At the r2SCAN meta-GGA level, FeNi4Rh4 in I4/mmm, #139 shows a volume of 12.4 Å³/atom. According to r2SCAN meta-GGA, MgMn2S4 in P2/m, #10 has a volume of 18.6 Å³/atom. According to r2SCAN meta-GGA, AmF8K3 in I4/mmm, #139 has a volume of 16.9 Å³/atom. According to r2SCAN meta-GGA, CdHfO8P2 in C2/m, #12 has a volume of 13.0 Å³/atom. At the r²SCAN+U level, Mg6MnO8Zn in P4/mmm, #123 shows a volume of 9.6 Å³/atom. According to r2SCAN meta-GGA, CeLa2Li3S6 in C2/m, #12 has a volume of 23.1 Å³/atom. At the r²SCAN+rVV10 level, YbCmTe3 in Cmcm, #63 shows a volume of 31.9 Å³/atom. At the r²SCAN+rVV10 level, BiCaPd in F-43m, #216 shows a volume of 25.2 Å³/atom. At the r2SCAN meta-GGA level, Al2FeNi in P4/mmm, #123 shows a volume of 11.9 Å³/atom. According to r2SCAN meta-GGA, Ag5Au2 in C2/c, #15 has a volume of 17.4 Å³/atom. According to r²SCAN+rVV10, C20H23N3O6S2 in P1, #1 has a volume of 9.5 Å³/atom. According to r²SCAN+rVV10, AlAs2CsZn in Cmme, #67 has a volume of 28.1 Å³/atom. According to r²SCAN+rVV10, AlSbSr in Pnma, #62 has a volume of 30.3 Å³/atom. According to r²SCAN+rVV10, C18H14N2O4S in P-1, #2 has a volume of 9.8 Å³/atom. At the r2SCAN meta-GGA level, AlSi2Y in P-3m1, #164 shows a volume of 19.7 Å³/atom. According to r2SCAN meta-GGA, InLiSe3Zr in Cmcm, #63 has a volume of 24.7 Å³/atom. According to r2SCAN meta-GGA, Al2MnPd9 in P4/mmm, #123 has a volume of 14.6 Å³/atom. According to r²SCAN+U, BaDyFe2O5 in Pmma, #51 has a volume of 13.0 Å³/atom. Experiment gives it a volume of 12.99 Å³/atom (diffraction). According to r2SCAN meta-GGA, Cl2NdO2Sm in P4mm, #99 has a volume of 18.2 Å³/atom. At the r²SCAN+rVV10 level, C4H10HgS2 in C2/c shows a volume of 10.4 Å³/atom. Measurements on it find a volume of 11.49 Å³/atom (294 K, diffraction). At the r2SCAN meta-GGA level, Mg8Pt2Bi3 in Cmmm shows a volume of 23.4 Å³/atom. At the r2SCAN meta-GGA level, I2O4Pb3Te in Amm2, #38 shows a volume of 22.8 Å³/atom. According to r2SCAN meta-GGA, Pd8Ti2V in C2/m, #12 has a volume of 14.9 Å³/atom. According to r²SCAN+rVV10, AuBa2Bi in Fm-3m, #225 has a volume of 35.5 Å³/atom.